Cu2CoSnSe4 (I-42m): theory against experiment

Transverse speed of sound
- calculated, DFT (r2SCAN): 2.17 km/s
- expt.: 1.991 km/s (stannite, ceramic, 97% dense, 300 K, ultrasonic)

Bulk modulus
- calculated, DFT (r2SCAN): 64.9 GPa
- expt.: 51.2 GPa (stannite, ceramic, 300 K, ultrasonic)

Young's modulus
- calculated, DFT (r2SCAN): 70.8 GPa
- expt.: 60.2 GPa (polycrystal, 97% dense, from ultrasonic speeds of sound)